Calculated properties

compound, space group, case, method, remark, result, expt.
Mg2YSbO6, R3, -, r²SCAN, -, energy of formation -2.81 eV per atom, -
V6Pb2O, P-3m1, -, r²SCAN, -, density of states within about 0.2 eV of the Fermi level 0.599 states/eV per atom, -
SnZrMoS6, "P3m1, no. 156", -, HSEsol+SOC, -, calculated band gap 0.00 eV, -
LaFe2Ga, "P63/mmc, no. 194", lattice parameters set to LaFe2Si values, PET-OMat-S (machine-learned potential), -, shear modulus (Hill average) 31.92 GPa; Young's modulus (Hill average) 87.64 GPa; elastic constant C11 233.4 GPa; elastic constant C12 124.4 GPa; elastic constant C13 59.12 GPa; elastic constant C33 141.4 GPa, -
C10H8Br2Cl2N2Pd, P-1, at 2 GPa, PET-MAD-S 1.6+D3(BJ) (machine-learned potential), -, volume 11.9 Å³ per atom, "C10H8Br2Cl2N2Pd (P-1) at ambient pressure: volume = 14.00 Å³/atom (150 K, diffraction)"
Sc2H2FBr3, "P3m1, no. 156", "+6.75% shear, axes [11-20] and [0001]", HSE06+D3, -, mean distance to the nearest neighbour 2.321 Å; shortest distance from Br to its first shell of neighbours 2.735 Å; longest distance from Br to its first shell of neighbours 2.991 Å, -
AuCl3, "P21/c, no. 14", "uniaxial ε_[100] = -1.5%, ε_⊥ = 0", HSEsol, -, calculated band gap 2.50 eV, -
LaCuAl, "P-6m2, no. 187", -, r²SCAN, -, energy of formation -0.32 eV per atom, -
SnZn4Se5, "I4/mmm, no. 139", -, PET-OMat-S (machine-learned potential), -, volume 21.2 Å³ per atom, -
ordered Zr0.5Ti0.5N, "C2/m, no. 12", uniaxial strain ε = -3% along [100], PET-OMat-S (machine-learned potential), -, "energy relative to the unstrained cell 9.687 meV/atom; uniaxial stress, positive in tension -9.399 GPa", -
LaCu4Sn2, "I4/mcm, no. 140", lattice parameters set to SrCu4Sn2 values, GGA-PBEsol, -, mean distance to the nearest neighbour 2.637 Å; mean distance from the La site to its 18 nearest neighbours 3.458 Å, -
C5FeO5, C2/c, +2% biaxial strain in the (001) plane, HSE06+D3, -, lattice constant a 11.97 Å; lattice constant b 6.879 Å; lattice constant c 9.135 Å; density 1.824 g/cm³; mean distance to the nearest neighbour 1.203 Å; shortest distance from Fe to its first shell of neighbours 1.784 Å, "C5FeO5 (C2/c): a = 11.71, b = 6.8, c = 9.28 Å (X-ray diffraction, on the paper's own axes)"
RuFeZn4, "Pmmm, no. 47", -, LDA, -, volume 12.4 Å³ per atom, -
Ta7Co, "Pm-3, no. 200", -, HSE, -, density of states within about 0.2 eV of the Fermi level 0.563 states/eV per atom, -
TaWZr2C4, "R-3m, no. 166", lattice parameters set to VWZr2C4 values, N12, -, density of states within about 0.2 eV of the Fermi level 0.283 states/eV per atom, -
HfFe2Al, "Fm-3m, no. 225", uniaxial strain ε = +1% along [110], HSE, -, largest spin moment on one atom 0.740 μB, -
NiGa2, P4/mmm, -, RPA@PBEsol, doubtful: it includes the strain energy of another functional's geometry, energy of formation -0.27 eV per atom, -
AgCuBi2O2S2, "P-4m2, no. 115", -, v2-sregTM, -, hole mass (harmonic mean over directions) 0.604 m_e; median energy of the optical transitions 4.334 eV, -
BiCrCl6, C2, -, LAK, -, net moment 0.38 μB per atom, -
HfSi3S8, C2/m, -, r²SCAN, -, energy of formation -0.67 eV per atom, -
InBAs2, "P3m1, no. 156", -, r²SCAN, -, energy of formation 0.16 eV per atom, -
Ga4PAsBiSb, Pm, -, PET-MAD-S 1.6+D3(BJ) (machine-learned potential), without LO-TO splitting, top optical phonon 316 cm⁻¹, -
Sr4CuAg3Zn2, "Cm, no. 8", -, r²SCAN, -, shortest distance from Sr to its first shell of neighbours 3.221 Å; longest distance from Sr to its first shell of neighbours 4.020 Å, -
orthorhombic CsPbBr3, "Pnma, no. 62", uniaxial strain ε = -2.4% along [010], r²SCAN, -, longest distance from Br to its first shell of neighbours 3.242 Å; mean transverse strain 0.890 %, -
URe2, "Fd-3m, no. 227", -, GGA-PBEsol, -, density of states within about 0.2 eV of the Fermi level 2.141 states/eV per atom; spin polarisation near the Fermi level 26.29 %; largest spin moment on one atom 0.620 μB, -
CdHg4S3Te2, Imm2, -, GGA-PBEsol, -, calculated band gap 0.00 eV, -
Al2GeSe, I-42d, -2.4% biaxial strain in the (001) plane, HSE, -, mean electron mass 0.33 electron masses, -
Pt7Ni, "I4/mmm, no. 139", -, SevenNet-l3i5 (machine-learned potential), not the ground state, elastic Debye temperature 251.1 K, -
W2ZrPd4Ge2Si2, "Immm, no. 71", -, LDA, -, density of states within about 0.4 eV of the Fermi level 0.584 states/eV per atom, -
MnNi3Co3Pt, "P4mm, no. 99", -, PET-OMat-S (machine-learned potential), -, energy of formation -0.07 eV per atom, -
YAlCO, R-3m, -, r²SCAN, -, lattice constant a 3.457 Å; lattice constant c 30.95 Å; density 4.474 g/cm³; mean distance to the nearest neighbour 2.037 Å, -
Ba2Cu3, "R-3m, no. 166", -, MACE-MPA-0 (machine-learned potential), without LO-TO splitting, top optical phonon 125 cm⁻¹, -